According to r²SCAN, BaCu₂O₂ (I4₁/amd) has a relative area of the most exposed facet family in the Wulff construction of 38 % and a degree of flatness of the equilibrium particle shape of 1. According to r2SCAN+rVV10, NaIn2Cl3 (Cmmm) has a magnetic moment of 0.00 μB/atom. At the PBEsol level, NbN metal gate on 1.4 nm of HfO₂ over a 0.8 nm SiO₂ interfacial layer (3 N introduced into the oxygen plane, 4 Hf into the contact plane, 4 C into the second plane) shows a work of separation (WoS) of 8.31 J m⁻². At the PBE level, H in Mo with 50 ppm Ti at 100 °C and −1.5 GPa (remark: positive pressure is hydrostatic tension) shows an E_mig of 0.120 eV and a binding energy of the trapping center of 0.208 eV. According to r²SCAN, LiScRu4Sb2 (P4/mmm) has a V/N of 15.2 A^3/atom. According to r2SCAN+rVV10, Cs₂Na₆Pd (P3̄m1) has a crystal density of 2.01 g/cm3 and a cohesive energy of 1.35 eV per atom. At the r²SCAN level, CrS₈Ti₆ (Pm) shows a crystal density of 4.08 g/cm3, a formation energy with respect to competing phases of 53 meV per atom, a cohesive energy of 5.17 eV per atom and a density of states at the Fermi energy of 0.39 per eV per atom. At the RPBE level, the (111) surface of L12 ScIr3 (Pm-3m) shows an oxygen adsorption energy calculated with the RPBE functional of -0.26 eV. According to r2SCAN+rVV10, Al₂Ge₂MgSe₆ (I4̄2m) has a crystal density of 3.74 g/cm3, a formation energy with respect to competing phases of 51 meV per atom and a cohesive energy of 3.83 eV per atom. According to PBE, LaTe (Pm3̄m) has a V/N of 30.6 A^3/atom. Experiment gives LaTe (Fm-3m) a volume of 33.32 Å³/atom (diffraction). According to r2SCAN+rVV10, a (0001)-oriented beta-GaS surface (P6₃/mmc) has an ionization potential of 6.18 eV. Experiment gives GaS (P63/mmc) an ionisation energy of 6.5 eV (ultraviolet photoemission in ultrahigh vacuum). At the r2SCAN+rVV10 level, Mg₂PoTe (R3̄m) shows a V/N of 27.2 A^3/atom. According to GW (G0W0@r2SCAN), AcAlO3 (Pm-3m) has a theoretical energy band gap of 6.24 eV. At the r2SCAN+U, scaled to measurement level, Cl₆Mg₂Zn (Cm) shows a photoluminescence (PL) emission energy of divalent manganese from r2SCAN with a Hubbard U correction of 1.86 eV. According to r²SCAN, Hf₂Re₃W₃Y (P3̄m1) has a crystal density of 15.82 g/cm3, a formation energy with respect to competing phases of 29 meV per atom, a cohesive energy of 7.27 eV per atom and a density of states at the Fermi energy of 0.45 per eV per atom. According to our DFT code (PBEsol), Ru: the Ru(0001) surface with 3 N and 3 H added, and 1 Ru removed, structure 61a1d3 has an energy relative to the starting structure of 0.15 eV. According to r²SCAN, BaBiO2I (Cmcm) has a crystal density of 6.56 g/cm3, a formation energy with respect to competing phases of -75 meV per atom and a cohesive energy of 4.27 eV per atom. According to PBEsol, Sb in a dilute Ir–Sb alloy at 800 °C and +0.5 GPa (remark: positive pressure is hydrostatic tension) has a binding energy of the vacancy–solute complex of 0.683 eV, a relaxation volume of the solute of 5.04 Å3 and an effective attempt frequency of 2.22 THz. According to r²SCAN, Pt2CuZn (Fm-3m) has a formation energy from the elements of -0.41 eV per atom. At the r²SCAN level, CuGe₂Ti (P4/nmm) shows a magnetic moment of 0.00 μB/atom. At the VASP (PBEsol with hybrid band edges) level, AlSb, doped with 10^17.55 cm⁻³ Zn, grown at 550 °C with anion share 0 shows a log₁₀ of the free-hole density n_h in cm⁻³ of 17.48, an acceptor level above the valence band maximum of 0.0335 eV, a log10 of the compensating charge concentration in cm⁻³ of 13.45 and a supersaturation Δμ of -0.421 eV. At the r²SCAN level, a (112̄1)-oriented Pd₅Sr surface (P6/mmm) shows a surface energy σ of 1.36 J m⁻². At the r2SCAN+rVV10 level, Ta2AsSe2 (R3m) shows a V/N of 20.0 A^3/atom. According to r2SCAN+rVV10, Au₅InK₃ (Imma) has a theoretical energy band gap of 0.00 eV. At the DFT code (PBEsol) level, SiO2: α-quartz with 1 C and 3 N added, and 2 O removed, structure ca518f shows an energy relative to the starting structure of -4.94 eV. At the PBE level, AlMn (P4/nmm) shows a highest magnetic moment on any atom of 0.99 μ_B, a magnetization of 0.00 T, a magnitude of the spin polarisation of the Fermi-level density of states of 0.0 % and a min(E_non-FM) − E_FM of -12 meV per magnetic atom. As measured, AlMn (phase not stated) has a saturation magnetisation of 0.704 T. As measured, AlMn (τ, P4/mmm) has an ordered moment of 1.94 μB (for Mn). At the r²SCAN level, a (0 0 1)-oriented Ge₂IrTh surface (Immm) shows an E_ad (intact CH₄, r2SCAN) of -0.17 eV. According to our DFT code (r2SCAN), SnS with Na impurities at 10^20 cm⁻³, grown at 700 °C under conditions corresponding to 1 on a scale from anion-poor (0) to anion-rich (1) (remark: in holes, at the solubility limit) has a log10 of the maximum achievable doping in cm⁻³ of 20.74. At the HSE06 level, CI₁₂Zr₆ (R3̄) shows a theoretical energy band gap of 0.62 eV. According to HSE06, S₄Tl₂Zn₃ (C222) has a magnetic moment of 0.00 μB/atom. At the r²SCAN level, B₁₆HTi₄W₈ (Cm) (spin-restricted) shows a crystal density of 11.33 g/cm3, a cohesive energy of 6.93 eV per atom and a density of states at the Fermi energy of 0.289 per eV per atom. According to r²SCAN, NaMgAlH6 (R3) has a formation energy from the elements of -0.19 eV per atom.